When Fe3 Ni1 O8 Zn2 (space group R-3m, rhombohedral) is calculated with PBE+U, the lattice constant a is 6.023 Å and the cell length c is 14.64 Å.
We ran DFT-PBEsol on O13 Pb4 Sb2 Zr2 (space group Imm2, orthorhombic) (at p = 6 GPa) and found that its directionally averaged hole effective mass (harmonic mean) is 0.837 m0.
When elemental bismuth-V is calculated with DFT-r2SCAN, the density is 11.16 g cm⁻³, the average nearest-neighbor distance is 3.431 Å, the lattice constant a is 3.962 Å and the average distance from the Bi site to its 8 nearest neighbors is 3.431 Å. Experiment gives Bi (trigonal, R-3m) a density of 9.75 g/cm³ (298 K).
When disilicon dinitride oxide (space group Cmc2<sub>1</sub>, orthorhombic) ((010)-plane biaxial strain: -1.5%) is calculated with DFT-PBE, the average in-plane normal stress (+ tensile, − compressive) is -4.912 GPa.
We ran PBE+D3(BJ) on ordered TiS<sub>0.5</sub>Se<sub>1.5</sub> (space group P3m1, trigonal) and found that its E<sub>f</sub> is -1.06 eV atom⁻¹.
We ran DFT (LDA) on Li2TeO3 (space group Cc) and found that its cell volume per atom is 11.7 Å3/atom. When Li2TeO3 (C2/m) is measured, the volume is 27.53 Å³/atom (diffraction).
When Ge2 Mg1 N4 Sn1 (space group Cm, monoclinic) is calculated with DFT (LDA), the m<sub>e</sub>* is 0.55 m0.
When Cs1 Cu1 Li2 S2 (space group P-6m2, hexagonal) is calculated with PET-OMat-S (machine-learned potential), the cell volume per atom is 23.1 Å3/atom.
We ran DFT-PBEsol on theta-aluminium oxide (at p = 5 GPa) and found that its calculated electronic band gap is 4.67 eV. In experiments on Al2O3 (θ, C2/m) at ambient pressure, the band gap is 7.4 eV.
When 1T-hafnium(IV) sulfide (space group P-3m1, trigonal) (uniaxial [1-100] strain of +2%, laterally clamped) is calculated with PBE+D3(BJ), the static dielectric constant is 30.3. In experiments on unstrained HfS2 (P-3m1), the static permittivity is 23.1 (in the basal plane, infrared reflectivity).
When Cs2KMn2O4 (space group Cmcm) is calculated with DFT-r2SCAN, the magnetic moment per atom is 0.78 μB per atom.
We ran DFT (LDA) on Ge5 Si9 (space group R3m, rhombohedral) (under uniaxial strain of -0.75% in the [0001] direction) and found that its directionally averaged hole effective mass (harmonic mean) is 0.159 m0, its elastic strain energy is 0.613 meV per atom and its stress along the uniaxial loading direction (positive for tension) is -1.281 GPa.
When Ca1 Fe2 S4 (space group I4<sub>1</sub>/amd, tetragonal) (at p = 9 GPa) is calculated with DFT-PBE, the largest local magnetic moment (spin contribution) is 0.956 μ_B.
We ran DFT-PBE on As2 Cs1 Mn1 Te7 (space group C2, monoclinic) and found that its cell volume per atom is 40.8 Å3/atom.
We ran MACE-MPA-0 (machine-learned potential) on Al1 In1 O3 (space group R3c, rhombohedral) (at p = 15 GPa) and found that its cell volume per atom is 9.7 Å3/atom.
We ran DFT-PBEsol on Ba2 O6 Pb1 Sn1 (space group Fm-3m, cubic) ((110)-plane biaxial strain: -1.6%) and found that its calculated electronic band gap is 0.00 eV.
When Na2FeO4 (space group Cmcm) (-1.6% biaxial strain in the (001) plane) is calculated with DFT-PBE, the lattice constant a is 5.809 Å, the b is 9.198 Å, the cell length c is 7.295 Å, the density is 2.826 g cm⁻³, the average nearest-neighbor distance is 1.856 Å and the distance from iron to the closest atom in its first coordination shell is 1.643 Å. In the lab, Na2FeO4 (Cmcm) shows a = 5.675, b = 9.349, c = 7.16 Å (powder, diffraction cell quoted from ICSD 50478, on the paper's own axes).
When rock-salt TaC (space group Fm-3m) is calculated with DFT-PBEsol, the cell volume per atom is 10.9 Å3/atom. Experimentally, it has a volume of 11.04 Å³/atom (diffraction).
When a 2D slab of ordered Hf<sub>0.75</sub>Zr<sub>0.25</sub>Se<sub>2</sub> (in-plane strain: +2.25%, biaxial) is calculated with DFT-PBE, the elastic strain energy is 9.907 meV per atom and the mean in-plane 2D stress (positive = tensile) is 1.667 N/m.
We ran DFT (LDA) on aluminum orthophosphate (space group I-4, tetragonal) ((001)-plane biaxial strain: -1.5%) (remark: without LO-TO splitting) and found that its top zone-centre optical mode is 1086 cm⁻¹.
We ran PET-OMat-S (machine-learned potential) on Hf3MoN2 (space group Amm2) (+1.2% uniaxial strain along [001]) and found that its elastic strain energy is 1.978 meV per atom and its stress along the uniaxial loading direction (positive for tension) is 3.564 GPa.
We ran GFN1-xTB (tight binding) on rhombohedral tungsten(IV) sulfide and found that its directionally averaged hole effective mass (harmonic mean) is 0.601 m0. When WS2 (single-layer 2H, P63/mmc) is measured, the hole mass is 0.45 m_e (monolayer, doped, 85 K, ARPES).
When titanium monoantimonide (space group F-43m, cubic) is calculated with DFT-PBE, the electronic density of states near the Fermi level (within about 0.2 eV) is 1.536 states/eV per atom, the Fermi-surface average of v<sub>F</sub> is 1.957 10⁵ m/s and the ΔE relative to P63/mmc is 715.9 meV per atom.
When C2 Ta1 W1 (space group Pmm2, orthorhombic) ((001)-plane biaxial strain: +1%) is calculated with DFT-r2SCAN, the cell volume per atom is 11.1 Å3/atom.